Computed values

Crystal & Symmetry & System & Functional & Remark & Result & experiment \\
\hline
COSe & R3m & using the COS cell parameters & r²SCAN+D3(BJ) & - & elastic modulus C$_{13}$ 3.68 GPa; elastic modulus C$_{33}$ 59.20 GPa; elastic modulus C$_{44}$ 4.13 GPa; Voigt-Reuss-Hill Poisson ratio ν$_{VRH}$ 0.279 & - \\
In$_{2}$Al$_{4}$As$_{5}$P & P3m1 & - & r2SCAN & - & elastic modulus C$_{13}$ 34.70 GPa; elastic modulus C$_{33}$ 151.7 GPa; elastic modulus C$_{44}$ 31.50 GPa; Voigt-Reuss-Hill Poisson ratio ν$_{VRH}$ 0.270; Vickers hardness predicted by an empirical model 5.845 GPa; speed of sound (longitudinal, polycrystalline) 5.372 km s⁻¹ & - \\
HfFe$_{2}$Pd$_{9}$ & P4/mmm & - & PBEsol & - & elastic modulus C$_{13}$ 164.0 GPa; elastic modulus C$_{33}$ 266.0 GPa; elastic modulus C$_{44}$ 110.1 GPa; maximum atom-resolved spin moment 3.385 μ_B; Voigt-Reuss-Hill Poisson ratio ν$_{VRH}$ 0.321; speed of sound (longitudinal, polycrystalline) 5.084 km s⁻¹ & - \\
MgNi$_{2}$Al & P4/mmm & - & PBEsol & - & elastic modulus C$_{13}$ 110.5 GPa; elastic modulus C$_{33}$ 134.6 GPa; elastic modulus C$_{44}$ 99.03 GPa; Voigt-Reuss-Hill Poisson ratio ν$_{VRH}$ 0.310; speed of sound (longitudinal, polycrystalline) 5.918 km s⁻¹; v$_{t}$ (polycrystal) 3.105 km s⁻¹ & - \\
FeCo4Zn2Sn & P4/mmm & - & LDA & - & elastic modulus C$_{13}$ 191.0 GPa; elastic modulus C$_{33}$ 243.0 GPa; elastic modulus C$_{44}$ 138.4 GPa; maximum atom-resolved spin moment 2.661 μ_B; E$_{MAE}$ (easy axis > 0) -0.022 meV/atom; volumetric magnetocrystalline anisotropy K$_{mc}$ (positive for easy axis, negative for easy plane) -0.305 MJ/m³ & - \\
SrEu$_{3}$Mg$_{4}$ & P4/mmm & - & HSE06 & - & elastic modulus C$_{13}$ 15.15 GPa; elastic modulus C$_{33}$ 30.03 GPa; elastic modulus C$_{44}$ 20.27 GPa; maximum atom-resolved spin moment 7.143 μ_B; Voigt-Reuss-Hill Poisson ratio ν$_{VRH}$ 0.222; speed of sound (longitudinal, polycrystalline) 3.210 km s⁻¹ & - \\
CsZnP & P-6m2 & - & PBEsol & - & elastic modulus C$_{13}$ 9.77 GPa; elastic modulus C$_{33}$ 63.08 GPa; elastic modulus C$_{44}$ 15.45 GPa; Voigt-Reuss-Hill Poisson ratio ν$_{VRH}$ 0.232; speed of sound (longitudinal, polycrystalline) 3.940 km s⁻¹; v$_{t}$ (polycrystal) 2.327 km s⁻¹ & - \\
Cu$_{3}$AuS$_{2}$ & R32 & - & PBEsol & - & elastic modulus C$_{13}$ 37.54 GPa; elastic modulus C$_{33}$ 90.51 GPa; elastic modulus C$_{44}$ 1.05 GPa; Voigt-Reuss-Hill Poisson ratio ν$_{VRH}$ 0.443 & - \\
Mg$_{2}$TiPb & P4/mmm & - & r2SCAN & - & elastic modulus C$_{13}$ 34.53 GPa; elastic modulus C$_{33}$ 121.6 GPa; elastic modulus C$_{44}$ 49.81 GPa; Voigt-Reuss-Hill Poisson ratio ν$_{VRH}$ 0.227; speed of sound (longitudinal, polycrystalline) 4.550 km s⁻¹; v$_{t}$ (polycrystal) 2.706 km s⁻¹ & - \\
Mn$_{2}$Fe$_{5}$Zn & I4/mmm & - & PBEsol & doubtful & elastic modulus C$_{13}$ 146.3 GPa; elastic modulus C$_{33}$ 245.3 GPa; elastic modulus C$_{44}$ 151.6 GPa; maximum atom-resolved spin moment 2.355 μ_B; Voigt-Reuss-Hill Poisson ratio ν$_{VRH}$ 0.267; speed of sound (longitudinal, polycrystalline) 6.168 km s⁻¹ & - \\
BeZn$_{3}$S$_{3}$Se & P3m1 & - & PBEsol & - & elastic modulus C$_{13}$ 44.47 GPa; elastic modulus C$_{33}$ 158.9 GPa; elastic modulus C$_{44}$ 30.85 GPa; Voigt-Reuss-Hill Poisson ratio ν$_{VRH}$ 0.297; speed of sound (longitudinal, polycrystalline) 5.502 km s⁻¹; v$_{t}$ (polycrystal) 2.958 km s⁻¹ & - \\
USbTe & I4/mmm & - & PBEsol & - & elastic modulus C$_{13}$ 40.87 GPa; elastic modulus C$_{33}$ 112.2 GPa; elastic modulus C$_{44}$ 35.65 GPa; maximum atom-resolved spin moment 2.240 μ_B; Voigt-Reuss-Hill Poisson ratio ν$_{VRH}$ 0.276; speed of sound (longitudinal, polycrystalline) 3.521 km s⁻¹ & USbTe (tetragonal P4/nmm): ordered moment = 1.93 μB (single crystal, for U, magnetization) \\
Rb$_{2}$AgCoCl$_{6}$ & P-3m1 & - & LDA & - & elastic modulus C$_{13}$ 5.49 GPa; elastic modulus C$_{33}$ 34.23 GPa; elastic modulus C$_{44}$ 3.80 GPa; Voigt-Reuss-Hill Poisson ratio ν$_{VRH}$ 0.300 & - \\
BaIn$_{2}$O$_{4}$ & I4/mmm & using the SrIn$_{2}$O$_{4}$ cell parameters & r²SCAN+D3(BJ) & - & elastic modulus C$_{13}$ 127.1 GPa; elastic modulus C$_{33}$ 336.9 GPa; elastic modulus C$_{44}$ 27.62 GPa; Voigt-Reuss-Hill Poisson ratio ν$_{VRH}$ 0.361 & - \\
Mn2Co4AlSn & R-3m & on the lattice of Mn2Co4AlGe & PBEsol & - & elastic modulus C$_{13}$ 161.4 GPa; elastic modulus C$_{33}$ 510.6 GPa; elastic modulus C$_{44}$ 106.1 GPa; maximum atom-resolved spin moment 2.728 μ_B; Voigt-Reuss-Hill Poisson ratio ν$_{VRH}$ 0.310; speed of sound (longitudinal, polycrystalline) 6.935 km s⁻¹ & - \\
Ba$_{2}$SBr$_{2}$ & R-3m & - & BEEF-vdW & - & elastic modulus C$_{13}$ 8.23 GPa; elastic modulus C$_{33}$ 15.94 GPa; elastic modulus C$_{44}$ 4.41 GPa; Voigt-Reuss-Hill Poisson ratio ν$_{VRH}$ 0.292 & - \\
K$_{2}$HgSnSe$_{4}$ & I-42m & - & LDA & - & elastic modulus C$_{13}$ 14.15 GPa; elastic modulus C$_{33}$ 70.00 GPa; elastic modulus C$_{44}$ 12.84 GPa; Voigt-Reuss-Hill Poisson ratio ν$_{VRH}$ 0.263; speed of sound (longitudinal, polycrystalline) 2.981 km s⁻¹; v$_{t}$ (polycrystal) 1.690 km s⁻¹ & - \\
BeZn$_{6}$Se$_{7}$ & R3m & - & HSE06 & - & elastic modulus C$_{13}$ 36.75 GPa; elastic modulus C$_{33}$ 124.2 GPa; elastic modulus C$_{44}$ 27.25 GPa; Voigt-Reuss-Hill Poisson ratio ν$_{VRH}$ 0.293; speed of sound (longitudinal, polycrystalline) 4.555 km s⁻¹; v$_{t}$ (polycrystal) 2.465 km s⁻¹ & - \\
CrMoC$_{2}$ & P-6m2 & - & r2SCAN & - & elastic modulus C$_{13}$ 178.8 GPa; elastic modulus C$_{33}$ 853.7 GPa; elastic modulus C$_{44}$ 256.2 GPa; Voigt-Reuss-Hill Poisson ratio ν$_{VRH}$ 0.223; speed of sound (longitudinal, polycrystalline) 9.412 km s⁻¹; v$_{t}$ (polycrystal) 5.623 km s⁻¹ & - \\
MnIr$_{2}$Ga$_{4}$ & R-3m & - & PBEsol & - & elastic modulus C$_{13}$ 104.5 GPa; elastic modulus C$_{33}$ 267.4 GPa; elastic modulus C$_{44}$ 46.31 GPa; maximum atom-resolved spin moment 3.159 μ_B; Voigt-Reuss-Hill Poisson ratio ν$_{VRH}$ 0.354; speed of sound (longitudinal, polycrystalline) 4.585 km s⁻¹ & - \\
Co$_{3}$Pd$_{2}$ & P4/mmm & - & PBEsol & - & elastic modulus C$_{13}$ 176.5 GPa; elastic modulus C$_{33}$ 292.0 GPa; elastic modulus C$_{44}$ 137.7 GPa; maximum atom-resolved spin moment 1.905 μ_B; Voigt-Reuss-Hill Poisson ratio ν$_{VRH}$ 0.299; speed of sound (longitudinal, polycrystalline) 5.780 km s⁻¹ & - \\
K$_{2}$PbTa$_{2}$O$_{7}$ & I4/mmm & - & PBEsol & - & elastic modulus C$_{13}$ 49.06 GPa; elastic modulus C$_{33}$ 135.9 GPa; elastic modulus C$_{44}$ 33.05 GPa; Voigt-Reuss-Hill Poisson ratio ν$_{VRH}$ 0.272; speed of sound (longitudinal, polycrystalline) 5.035 km s⁻¹; v$_{t}$ (polycrystal) 2.817 km s⁻¹ & - \\
MgLi$_{2}$SiTe$_{4}$ & I-42m & - & r2SCAN & - & elastic modulus C$_{13}$ 21.73 GPa; elastic modulus C$_{33}$ 36.04 GPa; elastic modulus C$_{44}$ 13.80 GPa; Voigt-Reuss-Hill Poisson ratio ν$_{VRH}$ 0.315; speed of sound (longitudinal, polycrystalline) 3.403 km s⁻¹; v$_{t}$ (polycrystal) 1.768 km s⁻¹ & - \\
IrPd & I4$_{1}$/amd & - & HSE06 & - & elastic modulus C$_{13}$ 221.3 GPa; elastic modulus C$_{33}$ 438.0 GPa; elastic modulus C$_{44}$ 144.3 GPa; Voigt-Reuss-Hill Poisson ratio ν$_{VRH}$ 0.313; speed of sound (longitudinal, polycrystalline) 5.121 km s⁻¹; v$_{t}$ (polycrystal) 2.670 km s⁻¹ & - \\